DFT results

formula & symmetry & system & functional & remark & theoretical band gap [eV] & measured \\
\hline
Cs2CdSbH & P21/m & - & HSE06 & - & 2.08 & - \\
AlLaZn & Imm2 & (1 0 0) surface plane, 6.9 Å thick & HSEsol+SOC & - & 0.00 & - \\
MoRh3Al2 & P4/mmm & (110) surface, 8.1 Å film & WC & - & 0.00 & - \\
LiO2RbZn & I-4m2 & (1 0 0) surface plane, 5.2 Å thick & HISS & - & 2.88 & - \\
Li2RaSe4Sn & I-42m & - & HSE06 & - & 2.75 & - \\
Ge2Ir2LaMg & P-3m1 & - & HSE06 & - & 0.00 & - \\
Al3Ru6TaTi2 & P-3m1 & (10-10) surface plane, 3.7 Å thick & PBEsol & - & 0.00 & - \\
Al3MnNi2 & - & (110) film, approximately 8 Å thick, with Ga on the outermost Al sites & HSE06 & - & 0.00 & - \\
NbW4 & C2/m & - & r2SCAN & - & 0.00 & - \\
CuV3 & Cmmm & - & HSE06 & - & 0.00 & - \\
Ag2Se3Sn & - & (010) film, ≈13-Å-thick layer, film plane {110} in the underlying cubic frame, outermost Se exchanged for Te & HSE06 & doubtful & 0.22 & - \\
AsCuNaRb & Ama2 & - & DD-r2SCANH & - & 1.66 & - \\
MoTa4V & I4/mmm & - & HISS & - & 0.00 & - \\
Ag2Cu7 & I4/mmm & (1 1 0) surface plane, 7.7 Å thick & SOGGA & - & 0.00 & - \\
AsBa2PRu2 & Imma & - & rVV10 & - & 0.00 & - \\
BaSn2Zn & Cmcm & (0 0 1) surface plane, 4.7 Å thick & PBEsol & - & 0.00 & - \\
CsKSeTe & P3m1 & - & DD-RSH-CAM & - & 2.41 & - \\
B2CoFe2Pt & Fmm2 & (1 1 0) surface plane, 5.5 Å thick & HISS & - & 0.00 & - \\
CaScPt2Al & I-4m2 & (100) surface, 12.5 Å film & r2SCAN & - & 0.00 & - \\
MoRhTaTi & F-43m & (1 1 0) surface plane, 11.1 Å thick & PBEsol & - & 0.00 & - \\
Cu2HfPd5 & I4/mmm & (1 0 0) surface plane, 6.0 Å thick & HSE06 & - & 0.00 & - \\
Mo5Nb4Ti & P4/mmm & (1 1 0) surface plane, 6.8 Å thick & HSEsol & - & 0.00 & - \\
C5Mo2Si3 & Imm2 & (0 1 0) surface plane, 7.6 Å thick & HSE06 & - & 0.00 & - \\
Li2BrI & Cm & (010) surface, 10.8 Å film & WC & - & 4.43 & - \\
BiInTe2 & R3m & (11-20) surface plane, 8.8 Å thick & HISS & - & 1.30 & - \\
Mo6V & R-3m & (10-11) surface plane, 7.5 Å thick & HSE06 & - & 0.00 & - \\
Al3Cu2NiZr3 & P-62m & - & HISS & - & 0.00 & - \\
As2Mn3O2Sr2 & I4/mmm & (1 0 0) surface plane, 5.8 Å thick & r2SCAN & - & 0.00 & - \\
Mn2FeCo5Ni12 & Pm & - & HSE06 & - & 0.00 & - \\
BrHSSr & P6_3mc & (11-20) surface plane, 4.7 Å thick & HSE06 & - & 4.82 & - \\
Pb5Se4Te & I4/mmm & (1 1 0) surface plane, 12.4 Å thick & HSE06 & - & 1.29 & - \\
Pd2Si2Y & I4/mmm & (1 0 0) surface plane, 6.1 Å thick & HSE06 & - & 0.00 & bulk Pd2Si2Y (I4/mmm): band gap = 0 eV (a metal, no gap) \\